First-principles data

PET-OMat-S (machine-learned potential) gives MnCoN2 (I-42d) a V/N of 9.6 Å3/atom.
Experiment gives C3Cl3N3 (Pmmn) at ambient pressure a volume of 21.63 Å³/atom (diffraction). rVV10 predicts that monoclinic C3Cl3N3 (C2/c) (at 4 gigapascals) has a V/N of 14.2 Å3/atom.
PET-OMat-S (machine-learned potential) gives tetragonal CsHg4Bi3 intermetallic (P4/mmm) a V/N of 34.8 Å3/atom.
r2SCAN meta-GGA gives monoclinic HfPdAu6 intermetallic (C2/m) (C2/m site ordering, fraction of unlike pairs = 50%) a V/N of 17.4 Å3/atom.